MgZrAu (P4/nmm); EAM (force field); volume per atom 21.2 Å^3/atom
NpRh2Ge2 (I4/mmm), under biaxial strain of +1% in the (110) plane; HSE; mean density of states in a window of roughly ±0.2 eV centred on EF 0.332 states/eV per atom; spin polarisation near the Fermi level 6.48 %; largest atomic spin magnetic moment 3.816 Bohr magnetons
BaReF6 (R-3m); TM; volume per atom 14.6 Å^3/atom
C6H4S4 (P21/c), at 1.5 GPa; r²SCAN+D3(BJ); volume per atom 12.4 Å^3/atom; vs experiment: C6H4S4 (P21/c) at ambient pressure: volume = 13.96 Å³/atom (150 K, diffraction)
V2Nb7 (C2/m), under an applied pressure of 2 GPa; MACE-MPA-0 (machine-learned potential); bulk modulus B0 171 GPa
In2Ga5P5Sb2 (R3m), under an applied pressure of 0.5 GPa; r²SCAN; unit-cell parameter a 4.076 angstrom; unit-cell edge length c 70.03 angstrom; mass density 4.830 g/cc; mean nearest-neighbour distance 2.430 angstrom; minimum first-shell coordination distance d_min of In 2.520 angstrom; maximum first-shell bond length around indium 2.814 angstrom
Sc4ZrN (C2/c); MACE-MPA-0 (machine-learned potential); formation energy per atom -0.59 eV/atom
ordered InTa0.5Nb0.5O4 (P2); WC; calculated Eg^dir 3.470 eV